DFT (PBEsol) run on Ta5Nb2Ru7 in No. 123, ε_biax = +1.5% in the (001) plane finished: strain along the (001) plane normal = -1.724 %
GFN1-xTB (tight binding) run on AlB5N6 in No. 189, ε_biax = +3% in the (0001) plane finished: elastic strain energy = 46.14 meV per atom, ⟨σ∥⟩ (tension positive) = 22.30 GPa
DFT (PBE) run on ZrSi2 (zirconium disilicide) in No. 70 finished: density of electronic states g(E) within roughly 0.2 eV on either side of the Fermi level = 0.335 states/eV per atom
WC run on InGa3N4 in No. 221 finished: density of electronic states g(E) within roughly 0.2 eV on either side of the Fermi level = 0.075 states/eV per atom
DFT (PBE) run on AlN (aluminum nitride) in No. 225, ε_biax = -1% in the (111) plane finished: mean atomic volume = 8.3 Å³ per atom; vs experimental value: unstrained AlN (P63mc): volume 10.43 Å³/atom (diffraction)
MACE-MPA-0 (machine-learned potential) run on FeCoPdNi in No. 47, -1% [100] uniaxial strain finished: mean atomic volume = 12.5 Å³ per atom
DFT (PBE) run on cubic tantalum nitride finished: average Fermi velocity = 10.04 10⁵ m/s
PET-OMAD-S (machine-learned potential) run on CuAu-type GaInP2 finished: heat of formation = -0.28 eV/atom
HSE06@PBE run on Sn2GeSiO8 in No. 35, ε_biax = -2.4% in the (010) plane finished: theoretical energy gap = 3.85 eV
PBEsol+SOC run on Zn4S3Se in P3m1 finished: theoretical direct gap Eg,dir = 1.453 eV
DFT (PBEsol) run on PbLaFe2O6 in R32 finished: density of electronic states g(E) within roughly 0.2 eV on either side of the Fermi level = 0.357 states/eV per atom, electron spin polarization in an energy window around EF = -51.56 %, maximum site-projected spin moment = 2.523 μ_B
DFT (PBEsol) run on MgCo4O5 in I-4 finished: magnetic moment = 1.20 μ_B/atom